With DFT-LDA, we obtain for TaNbP2 (Pmm2) a volume of 15.3 Å³ per atom. With MACE-MPA-0 (machine-learned potential), we obtain for δ-molybdenum mononitride (P63mc) a volume of 9.9 Å³ per atom. Experiment gives MoN (P63mc) a volume of 10.01 Å³/atom (diffraction).